RuTeSe (Pca21); r2SCAN; volume: 20.0 Å³/atom
Hf9PtRe3Si (P63/mmc, No. 194); LDA; volume: 18.5 Å³/atom
C3TaU2 (R-3m, No. 166); r2SCAN; volume: 13.4 Å³/atom
Cl8HfZr (P2, No. 3); r2SCAN+rVV10; volume: 27.0 Å³/atom
ReOCl3 (rhenium oxytrichloride) (P2/m, No. 10); r2SCAN; volume: 22.4 Å³/atom
Cu3KS2 (P-3m1, No. 164), nonmagnetic calculation; PBE; volume: 24.7 Å³/atom; vs experiment: Cu3KS2 (C2/m): volume = 18.23 Å³/atom (diffraction)
F6MgSn2 (C2/c, No. 15); PBE; volume: 21.5 Å³/atom
Cr2FeTe4 (C2/m, No. 12); r2SCAN; volume: 24.4 Å³/atom
CaH5IrMg (P4/nmm, No. 129); r2SCAN; volume: 10.3 Å³/atom
AlF6MgNa (C2/m, No. 12); r2SCAN; volume: 11.6 Å³/atom
FePO4 (iron(III) phosphate) (Cc, No. 9); r2SCAN+U; volume: 16.8 Å³/atom; vs experiment: FePO4 (P3121): volume = 13.73 Å³/atom (diffraction)
NbRhSn (F-43m, No. 216); r2SCAN; volume: 19.5 Å³/atom; vs experiment: volume = 19.21 Å³/atom (diffraction)